r2SCAN+rVV10 predicts that Nb3CoSe8 (Pmm2, orthorhombic) has a shear modulus of 25.9 GPa, a Young's modulus of 65.3 GPa, a Poisson ratio of 0.26, a density of 6.29 g/cm³, a hydrostatic bulk modulus of 37.8 GPa and a universal anisotropy index of 3.2. r²SCAN predicts that FeB-type HfSi (Pnma, orthorhombic) has a shear modulus of 104 GPa, a Young's modulus of 255 GPa, a Poisson ratio of 0.23, a density of 10.1 g/cm³, a hydrostatic bulk modulus of 159 GPa and a universal anisotropy index of 0.37. When it is measured, the density is 10.28 g/cm³ (X-ray). r²SCAN predicts that NiCu3Al6 (P3m1) has a shear modulus of 76.6 GPa, a Young's modulus of 191 GPa, a Poisson ratio of 0.25, a density of 4.79 g/cm³, a hydrostatic bulk modulus of 125 GPa and a universal anisotropy index of 0.38. r²SCAN gives V2GeC MAX phase a shear modulus of 108 GPa, a Young's modulus of 273 GPa, a Poisson ratio of 0.27, a density of 6.60 g/cm³, a hydrostatic bulk modulus of 196 GPa and a universal anisotropy index of 0.63. Measurements on it find a density of 6.5 g/cm³ and a bulk modulus of 165 GPa (MAX phase). r²SCAN gives Sc2BC2 (I4/mmm) a shear modulus of 77.7 GPa, a Young's modulus of 198 GPa, a Poisson ratio of 0.28, a density of 3.50 g/cm³, a hydrostatic bulk modulus of 147 GPa and a universal anisotropy index of 3.4. r²SCAN predicts that Sc3Ni2Ag3 (P-62m) has a shear modulus of 35.4 GPa, a Young's modulus of 94.8 GPa, a Poisson ratio of 0.34, a density of 6.90 g/cm³, a hydrostatic bulk modulus of 96.6 GPa and a universal anisotropy index of 0.20. r2SCAN+rVV10 predicts that AsP (C2/m, monoclinic) has a shear modulus of 22.4 GPa, a Young's modulus of 52.9 GPa, a Poisson ratio of 0.18, a density of 3.74 g/cm³, a hydrostatic bulk modulus of 10.9 GPa and a universal anisotropy index of 11. r²SCAN gives Cu5PtPd4 (P4/mmm, tetragonal) a shear modulus of 48.3 GPa, a Young's modulus of 133 GPa, a Poisson ratio of 0.38, a density of 11.8 g/cm³, a hydrostatic bulk modulus of 182 GPa and a universal anisotropy index of 5.8. r²SCAN predicts that LaNiRuGa2 (I-4m2) has a shear modulus of 43.8 GPa, a Young's modulus of 115 GPa, a Poisson ratio of 0.32, a density of 8.00 g/cm³, a hydrostatic bulk modulus of 103 GPa and a universal anisotropy index of 0.43. r²SCAN gives RuMnV4 (Cmmm, orthorhombic) a shear modulus of 102 GPa, a Young's modulus of 251 GPa, a Poisson ratio of 0.23, a density of 7.68 g/cm³, a hydrostatic bulk modulus of 156 GPa and a universal anisotropy index of 0.15. r2SCAN+U gives hexagonal CePO4 a shear modulus of 48.5 GPa, a Young's modulus of 125 GPa, a Poisson ratio of 0.29, a density of 4.08 g/cm³, a hydrostatic bulk modulus of 99.6 GPa and a universal anisotropy index of 0.33. As measured, it has a density of 4.19 g/cm³ (hexagonal). As measured, CePO4 (P21/c) has a shear modulus of 58 GPa (polycrystal), a Young's modulus of 150 GPa (polycrystal) and a bulk modulus of 121 GPa (polycrystal). r2SCAN+rVV10 gives BiSr2Ba2SbO (I4mm, tetragonal) a shear modulus of 26.3 GPa, a Young's modulus of 64.9 GPa, a Poisson ratio of 0.23, a density of 5.69 g/cm³, a hydrostatic bulk modulus of 40.4 GPa and a universal anisotropy index of 0.37. r²SCAN predicts that Mo2Ta3 (R-3m, rhombohedral) has a shear modulus of 78.4 GPa, a Young's modulus of 211 GPa, a Poisson ratio of 0.35, a density of 14.4 g/cm³, a hydrostatic bulk modulus of 231 GPa and a universal anisotropy index of 0.47. r2SCAN+rVV10 gives AlAgTeS (Cc, monoclinic) a shear modulus of 18.2 GPa, a Young's modulus of 49.5 GPa, a Poisson ratio of 0.36, a density of 4.85 g/cm³, a hydrostatic bulk modulus of 58.8 GPa and a universal anisotropy index of 1.0. r²SCAN gives In5Ru6Ta (Cmmm, orthorhombic) a shear modulus of 94.3 GPa, a Young's modulus of 244 GPa, a Poisson ratio of 0.29, a density of 11.6 g/cm³, a hydrostatic bulk modulus of 196 GPa and a universal anisotropy index of 0.15. r²SCAN gives Ni3Tm2Si5 (Ibam, orthorhombic) a shear modulus of 81.8 GPa, a Young's modulus of 208 GPa, a Poisson ratio of 0.27, a density of 7.49 g/cm³, a hydrostatic bulk modulus of 149 GPa and a universal anisotropy index of 0.22. r²SCAN gives GaZnCuMn (Pmmm, orthorhombic) a shear modulus of 63.0 GPa, a Young's modulus of 159 GPa, a Poisson ratio of 0.26, a density of 7.85 g/cm³, a hydrostatic bulk modulus of 110 GPa and a universal anisotropy index of 0.34. r²SCAN gives BaSr2In (P4mm) a shear modulus of 11.3 GPa, a Young's modulus of 27.5 GPa, a Poisson ratio of 0.21, a density of 3.74 g/cm³, a hydrostatic bulk modulus of 16.0 GPa and a universal anisotropy index of 0.12. r2SCAN+rVV10 gives InSn2GeTe4 (P2/m) a shear modulus of 25.0 GPa, a Young's modulus of 64.0 GPa, a Poisson ratio of 0.28, a density of 6.54 g/cm³, a hydrostatic bulk modulus of 49.2 GPa and a universal anisotropy index of 2.1. r²SCAN predicts that Mo6W5V (Immm, orthorhombic) has a shear modulus of 137 GPa, a Young's modulus of 355 GPa, a Poisson ratio of 0.29, a density of 13.8 g/cm³, a hydrostatic bulk modulus of 287 GPa and a universal anisotropy index of 0.15. r²SCAN predicts that La3MnGaS7 (P63) has a shear modulus of 30.1 GPa, a Young's modulus of 77.5 GPa, a Poisson ratio of 0.28, a density of 4.59 g/cm³, a hydrostatic bulk modulus of 59.0 GPa and a universal anisotropy index of 0.69. r2SCAN+U predicts that AlMnYO5 (Pbam, orthorhombic) has a shear modulus of 108 GPa, a Young's modulus of 274 GPa, a Poisson ratio of 0.27, a density of 4.95 g/cm³, a hydrostatic bulk modulus of 193 GPa and a universal anisotropy index of 0.23. r²SCAN gives Ti3VC3 (Cmcm) a shear modulus of 145 GPa, a Young's modulus of 354 GPa, a Poisson ratio of 0.22, a density of 4.90 g/cm³, a hydrostatic bulk modulus of 214 GPa and a universal anisotropy index of 0.17. r²SCAN predicts that Mg3PtAl3Si2 (P-62m) has a shear modulus of 51.8 GPa, a Young's modulus of 131 GPa, a Poisson ratio of 0.27, a density of 4.36 g/cm³, a hydrostatic bulk modulus of 94.1 GPa and a universal anisotropy index of 0.02.